According to r2SCAN meta-GGA, Gd2S3-type Sc2O3 (Pnma) (no spin) has a bulk modulus of 180 GPa. Experiment gives Sc2O3 (Ia-3) a bulk modulus of 189 GPa (powder, equation of state).

At the DFT-LDA level, A15 Nb3Te(100) shows a work function of 4.12 eV.

At the r2SCAN meta-GGA level, the Cl(i) defect in Ti8ON3 (C2/m, no. 12) (remark: with the framework broken) shows a binding energy of one added Cl atom of -0.28 eV.

According to DD-r2SCANH with spin-orbit coupling, Sr2PbO4 (strontium orthoplumbate) (Pbam, no. 55) has an excess of the least direct gap over the band gap by DD-r2SCANH of 0.23 eV.

At the r2SCAN meta-GGA level, an isolated Os solute atom in CrB-type zirconium monosilicide shows a heat of solution of Os of 0.38 eV, a heat of solution of Os at saturation of 1.14 eV, a change of volume by one atom of Os of 7.3 Å³ and a binding energy of Os with a vacancy of -0.46 eV.

According to r2SCAN meta-GGA, MoCa8Sr23O32 (P4/mmm, no. 123) has a density of 4.70 g/cm³, an energy above competing phases of 88 meV/atom and a cohesive energy of 5.33 eV/atom.

At the r2SCAN+U level, BiCo8O16P3F4 (P1, no. 1) shows an electron mass in the lightest direction of 1.15 mₑ, an electron mass in the heaviest direction of 1.77 mₑ, an electrons' distance to the next band at their edge of 1.96 eV, an electrons' least distance to the next band, among the states near their edge of 1.72 eV, a distance from the electrons' edge to the other spin's of 0.04 eV and a hole mass in the lightest direction of 5.86 mₑ.

According to r2SCAN meta-GGA, Ca4TeS3 (Pm-3m) has a shear modulus of 37 GPa and a Young's modulus of 90 GPa.

According to r2SCAN meta-GGA, Fe11Si5 (Pm-3m, no. 221) has a formation energy of -0.17 eV/atom.

According to the study of doping limits (r2SCAN+rVV10, against HSE06's band edges), InBi3S6 (P21/m, no. 11) has a n-type doping limit below the conduction-band bottom of 0.28 eV.

According to r2SCANh, Zn18Mg17CaSe18S18 (P3m1, no. 156) has a volume of 22.9 Å³/atom.

At the r2SCAN meta-GGA level, Pr17Dy6ScO36 (P1) shows a formation energy of -3.66 eV/atom.

According to r2SCAN meta-GGA, Pd4Te3Cl4 (P-1, no. 2) has an electronic permittivity by r2SCAN of 9.57.

According to HSE06 hybrid DFT, YLiI4 (P2/m, no. 10) has a calculated band gap of 3.20 eV.

According to r2SCAN meta-GGA, the V(Al)^{0} defect in Al3PtLa (I4mm, no. 107) (Al-rich) has a formation energy of 2.22 eV.

At the GGA-PBEsol level, Y7TaPd40Sn8 (I4/mmm) shows a bulk modulus of 148 GPa.